| formula | space group | system | lab value | method | remark | result |
|---|---|---|---|---|---|---|
| Ni2In3 | P-3m1 | (0001) surface, 15.8 Å film | - | SevenNet-0 (machine-learned potential) | - | E_surf 0.6 J/m² |
| β-SbO2 | C2/c | (001) surface, 3.9 Å film | - | WC | doubtful: it includes the strain energy of another functional's geometry | E_surf 1.1 J/m² |
| zinc-blende BP | - | - | a = 4.55 Å (diffraction), density = 2.97 g/cm³ (cubic) | PBE | - | unit-cell edge length a 4.547 Å; mass per unit volume 2.952 g/cm^3; avg. NN distance r_NN 1.969 Å; mean interatomic distance between phosphorus and its 4 nearest neighbouring atoms 1.969 Å |
| W4GeSi7 | Amm2 | neutral Si vacancy (site 3 of 5), 24-atom cell | - | r2SCAN | - | average DOS within approximately ±0.4 eV of the Fermi level 0.315 states/eV per atom |